DFT results

LDA predicts that A15 Cr₃Si has a net magnetic moment of 0.0 μB/atom.
Experimentally, MnPtGa (P63/mmc) has a saturation moment per atom of 1.05 μB (Ni2In type, powder, magnetometry). vdW-DF-cx predicts that hexagonal MnPtGa (P63/mmc) (remark: in its own antiferromagnetic order) has a net magnetic moment of 0.0 μB/atom.